1. CoGa2S4 (#82): HISS V/N 20.9 Å³ per atom
2. BaCaBeSb2 (#36), under 1 GPa pressure: HSE06 V/N 29.2 Å³ per atom
3. RePt8 (#139): PBEsol V/N 15.0 Å³ per atom
4. TaNb5As2P4 (#44): PBEsol V/N 16.1 Å³ per atom
5. InGa4SbP4 (#8): PET-MAD-S 1.6+D3(BJ) (machine-learned potential) V/N 22.5 Å³ per atom
6. CsRbH4N2 (#6): LDA V/N 14.9 Å³ per atom
7. InAl2 (#166): r2SCAN+SOC V/N 23.1 Å³ per atom
8. AuCu3-type YPd3: r2SCAN V/N 17.2 Å³ per atom [lab value: volume 16.89 Å³/atom (diffraction)]
9. Cs2TiF4Cl2 (#12), under biaxial strain of -0.8% in the (001) plane: PBEsol (remark: doubtful) V/N 26.2 Å³ per atom
10. Ba2GaNbO6 (#225), under biaxial strain of +3% in the (111) plane: PBEsol V/N 13.5 Å³ per atom
11. CaFeC (#129): BEEF-vdW V/N 16.3 Å³ per atom
12. Ru4HfSi3 (Im-3m): PET-OMAD-S (machine-learned potential) V/N 13.3 Å³ per atom